Compound & Symmetry & Case & Theory & Result & observed \\
\hline
Br$_2$ClCs$_2$Hg$_2$I$_3$ & Pm & under uniaxial strain of +1.6% in the [001] direction & r2SCAN & energy relative to the unstrained cell 0.165 meV/atom; uniaxial stress, positive in tension 0.091 GPa & - \\
GeIr & P6$_3$mc & - & HSE06 & energy of formation 0.2 eV/atom & GeIr (Pnma): formation enthalpy = -66.21 kJ/mol (direct synthesis calorimetry) \\